At the HSE06+D3(BJ) level, CrSiTe3 [R-3] (+1.6% uniaxial strain along [1-100]) shows a largest local magnetic moment (spin contribution) of 3.371 μB. Experiment gives unstrained CrSiTe3 (rhombohedral van der Waals layered, R-3) an ordered moment of 2.8 μB (single crystal, for Cr, 2 K, isothermal magnetization).
According to DFT-HSE06, Sn2CuO2Cl2 [C2/m] has a largest local magnetic moment (spin contribution) of 0.731 μB.
At the r2SCAN+rVV10 level, stannite Cu2MnSnS4 [I-42m] shows a largest local magnetic moment (spin contribution) of 4.281 μB. Experiment gives Cu2MnSnS4 (I-42m) an ordered moment of 4.28 μB (single crystal, for Mn, 2 K, single-crystal neutron diffraction).
According to DFT-r2SCAN, K2RuClBr5 [I4mm] (remark: doubtful: it relaxed to a cell whose proportions differ from the given one's by over 8%) has a largest local magnetic moment (spin contribution) of 1.455 μB.
According to DFT-r2SCAN, RbCrS2 [R3m, rhombohedral] (under biaxial strain of -1% in the (10-10) plane) has a largest local magnetic moment (spin contribution) of 2.971 μB, a strain energy of 1.729 meV per atom and an average in-plane stress (tensile positive) of -1.295 GPa.
At the DFT (LDA) level, LaMnSbO6 [P312, trigonal] (under biaxial strain of -3% in the (10-10) plane) shows a largest local magnetic moment (spin contribution) of 2.846 μB.
At the DFT-r2SCAN level, NaPVO4 [I-4, tetragonal] shows a largest local magnetic moment (spin contribution) of 2.304 μB.
According to HSE06+D3(BJ), CuC4N2H4Cl2 [C2/m, monoclinic] (at a pressure of 3 GPa) has a largest local magnetic moment (spin contribution) of 0.689 μB.